Calculated properties

## PmScSiO5 [P4/nmm]
DFT-r2SCAN results
E_f: -3.29 eV atom⁻¹

## TiNb3Se6 [P6322]
r2SCAN+rVV10 results
E_f: -1.18 eV atom⁻¹

## TaMn7Ni8As8 [F-43m]
DFT-r2SCAN results
V/N: 14.9 Å³/atom

## BeO6 [I-42d]
DFT-r2SCAN results
E_f: -0.39 eV atom⁻¹

## Pb3Cu8O16 [P-4]
DFT-r2SCAN results
V/N: 11.5 Å³/atom

## MgFe3Cu2Al4 [P4/mmm]
rev-vdW-DF2 results
remark: the magnetic order is undecided
maximum atomic magnetic moment μ_max: 0.89 Bohr magnetons
saturation magnetization: 0.13 T
absolute spin polarisation at the Fermi level: 56 %
energy by which FM order is favored over the best competing order: 2 meV per magnetic atom

## TiRu2 [P-1]
DFT-r2SCAN results
V/N: 14.2 Å³/atom

## Nb2AlC MAX phase
isotropic Eliashberg theory in r2SCAN results
Tc obtained from the isotropic Eliashberg equations with the r²SCAN functional: 0.1 K
measured: superconducting temperature 0.44 K (roughly)

## MgB2O4 [I-4]
DFT-r2SCAN results
G-modulus: 101 GPa
tensile modulus: 255 GPa

## V6ZnSn [P4/mmm]
DFT-r2SCAN results
computed E_gap: 0.00 eV

## AuSbO4 [P21/m]
DFT-r2SCAN results
V/N: 12.7 Å³/atom

## Fe2Si [P-3m1]
DFT-r2SCAN results
G-modulus: 149 GPa
tensile modulus: 371 GPa

## Pd3SnO5 [C2/c]
r2SCAN+rVV10 results
V/N: 12.4 Å³/atom

## Rb13Fe17O32 [I-4]
DFT-HSE06 results
E_f: -1.72 eV atom⁻¹

## Mg2Ta3Be12C10 [P4/mmm]
DFT-PBEsol results
magnetic moment: 0.00 μ_B/atom

## CrTeI [Pmmn]
r2SCAN+rVV10 results
calculated density: 5.64 g cm⁻³
decomposition energy (negative if stable): 15 meV per atom
crystal binding energy relative to isolated atoms: 3.10 eV atom⁻¹
density of states at the Fermi level: 0.15 per eV per atom

## zinc-blende AlP [F-43m]
DFT-HSE06 results
computed E_gap: 2.29 eV
measured: band gap 2.45 eV (300 K, indirect absorption edge)

## CoRhSi [Pnma], (112) surface
DFT-r2SCAN results
electron work function: 4.74 eV

## AuTaSbS5 [P-1]
r2SCAN+rVV10 results
V/N: 24.2 Å³/atom

## Ti15CrCu8O4 [R-3m]
DFT-r2SCAN results
magnetic moment: 0.25 μ_B/atom

## Zr2Cr3Si5 [P1]
DFT-r2SCAN results
E_f: -0.41 eV atom⁻¹

## NdTiTe3 [Cmcm]
r2SCAN+rVV10 results
remark: 4f moments left out
magnetic moment: 0.00 μ_B/atom

## BC3N [R-3m], (0001) facet
DFT-r2SCAN results
E_surf: 0.06 J/m2

## Hf6MnBi2 [P-62m]
DFT-r2SCAN results
G-modulus: 56 GPa
tensile modulus: 143 GPa

## LuReN3 [Pnma], (1 2 1) facet
DFT-r2SCAN results
E_surf: 1.29 J/m2

## Be(NO3)F [R32]
r2SCAN+rVV10 results
V/N: 19.0 Å³/atom

## WFeB [Pnma], (1 0 1) facet
DFT-r2SCAN results
E_surf: 3.24 J/m2

## CuPtS2 [P42/m]
r2SCAN+rVV10 results
remark: the magnetic order is undecided
magnetic moment: 0.00 μ_B/atom

## NaLi2Ni(CO3)(PO4) [P21]
r2SCAN+U results
E_f: -2.15 eV atom⁻¹

## Mn2HgCd [Fm-3m]
DFT-r2SCAN results
magnetic moment: 0.00 μ_B/atom

## Mn3SiC [Cmcm], double counting: fixed, bands: r2scan, kelvin: 600
r2SCAN+DMFT at 600 K with a fixed double counting, paramagnetic results
PM-state E_gap (DMFT): 0.0 eV
DMFT persistent local moment: 1.81 Bohr magnetons
DMFT local moment μ_loc (instantaneous): 2.52 Bohr magnetons

## MnMoO4 [P21]
r2SCAN+U results
V/N: 10.9 Å³/atom
measured: MnMoO4 (C2/m): volume 14.23 Å³/atom (diffraction)